DFT results

| Compound | Symmetry | Case | Functional | Calculated bandgap [eV] | experiment |
|---|---|---|---|---|---|
| In2TeS4 | C2/m | -0.75% equibiaxial strain in (001) | HSE06+D3 | 1.8 | - |
| Li-Sc-Au-Ga compound LiScAuGa | F-43m | - | SCAN0 | 1.5 | - |
| CuBiTe (copper bismuth telluride) | Pmn21 | - | LDA | 0.0 | - |
| Hf-Zr-Mo-Pd compound HfZrMoPd | P4mm | - | HSE06 | 0.0 | - |
| Au2TeS3 | Cc | - | rev-vdW-DF2 | 0.7 | - |
| MnFeCo6B4 (manganese iron cobalt boride) | Amm2 | - | HSE06 | 0.0 | - |
| LaAgSi (lanthanum silver silicide) | I-4m2 | - | r2SCAN | 0.0 | - |
| FrKBr2 (francium potassium bromide) | R-3m | constrained to the FrKCl2 lattice | revPBE0+SOC | 6.1 | - |
| TiTe2 (titanium telluride) | I4/mmm | - | SCAN+rVV10 | 0.0 | TiTe2 (P-3m1): band gap = 0 eV (metallic, no gap) |
| HfTiS4 (hafnium titanium sulfide) | P-3m1 | (0001) in-plane biaxial strain of +3.6%, no out-of-plane cell relaxation | LDA | 0.2 | - |
| Rb3RhH6 (rubidium rhodium hydride) | Fm-3m | uniaxial strain ∥ [110]: -1.6% | HSE06 | 4.6 | - |
| ScZrPd6 | P4/mmm | - | HSE06 | 0.0 | - |
| Sr2SiF8 | C2/m | uniaxial strain ∥ [001]: +1% | HSE06 | 8.9 | - |
| double perovskite Ba2ScNbO6 | - | - | vdW-DF3-opt2 | 2.7 | - |
| Ca3InO (calcium indium oxide) | Pm-3m | P = 2 GPa | HSE06 | 0.0 | - |
| Ti-Ta-In compound Ti3TaIn2 | P-3m1 | - | PBEsol+SOC | 0.0 | - |
| La3Y3Zn3AlTl2 | Imm2 | - | TM | 0.0 | - |
| As2TlO4F | C2/m | - | HSE06 | 2.1 | - |
| zinc blende CdO | - | P = 6 GPa | SCAN | 0.0 | CdO (Fm-3m): optical gap = 2.29 eV (polycrystal, direct, Burstein-shifted, electron concentration 0.9 to 1.6e20 cm-3, photocurrent quantum yield spectra) |
| WSe2 (tungsten selenide) | R3m | constrained to the WS2 lattice | r2SCAN+rVV10 | 0.9 | unstrained WSe2 (P63/mmc): band gap = 1.25 eV (an indirect gap, at an unstated temperature) |
| CdSn3Se4 (cadmium tin selenide) | P4/mmm | under +1.5% shear between [100] and [001] | PBEsol | 0.0 | - |
| TiVCr4 | F-43m | - | LDA | 0.0 | - |
| Sc-Ag-Ga compound Sc2AgGa3 | Pmm2 | P = 12 GPa | BLYP | 0.0 | - |
| PtIr2Cu3 | P-6m2 | +0.75% biaxial strain in the (0001) plane | r2SCAN+SOC | 0.0 | - |
| AgAlSTe | I212121 | constrained to the AgGaSTe lattice | HSE06 | 1.9 | - |
| CaMgSe2 (calcium magnesium selenide) | P4/mmm | - | r2SCAN | 1.9 | - |
| Ba3Pb2SnS6 (barium lead tin sulfide) | C2 | - | ωB97X | 6.6 | - |
| LiRuF6 (lithium ruthenium fluoride) | P312 | - | LDA | 0.6 | - |
| ZnHg3Te4 (zinc mercury telluride) | P-43m | - | TPSS | 0.0 | - |
| Ti4CuZn | P4/mmm | - | HSE03 | 0.0 | - |
| H3SBr | R3m | -1.5% uniaxial strain along [1-100] | HSE06+D3 | 5.7 | - |
| SiC | P-6m2 | uniaxial strain ∥ [0001]: -2% | rev-vdW-DF2 | 1.5 | unstrained SiC (6H, P63mc): band gap = 3.0 eV (300 K) |